{"formula": "wolframite-type indium orthotantalate", "case": "ε_[010] = -0.5%, uniaxial", "experiment": "unstrained InTaO4 (P2/c): volume = 11.98 Å³/atom (diffraction)", "xc": "r²SCAN+SOC", "volume [Å³ per atom]": 12}
{"formula": "SnGe2SiSe8", "sg": "P-4", "xc": "r2SCAN", "static dielectric constant": 9}
{"formula": "Zr2Cu2GaAl", "sg": "P-6m2", "case": "on the lattice of Zr2Pt2GaAl", "xc": "r2SCAN", "density of states within about 0.2 eV of the Fermi level [states/eV per atom]": 0.683, "Drude plasma energy (mean over directions) [eV]": 4.636, "Drude plasma energy (in the basal plane) [eV]": 2.686, "Drude plasma energy (along c) [eV]": 7.074, "resistivity times mean free path, ρλ (mean over directions) [10⁻¹⁶ Ω m²]": 10.63, "resistivity times mean free path, ρλ (in the basal plane) [10⁻¹⁶ Ω m²]": 30.88}
{"formula": "Sc2AuAl3", "sg": "Pmm2", "xc": "MACE-MPA-0 (machine-learned potential)", "remark": "without LO-TO splitting", "highest zone-center phonon [cm⁻¹]": 357}
{"formula": "barium aluminum tantalate", "sg": "Fm-3m", "case": "ε_[001] = +1%, uniaxial", "xc": "r2SCAN", "volume [Å³ per atom]": 13}
{"formula": "CuRuNb2", "sg": "Fm-3m", "xc": "HSE06", "lowest optical phonon at the zone centre (negative if imaginary) [cm⁻¹]": 76.63}
{"formula": "In3ZnBa", "sg": "I4mm", "xc": "r2SCAN", "volume [Å³ per atom]": 27}
{"formula": "CrB-type tungsten monoboride", "case": "ε_[001] = +0.5%, uniaxial", "experiment": "unstrained WB (I41/amd): volume = 10.27 Å³/atom (diffraction)", "xc": "r²SCAN+SOC", "volume [Å³ per atom]": 10}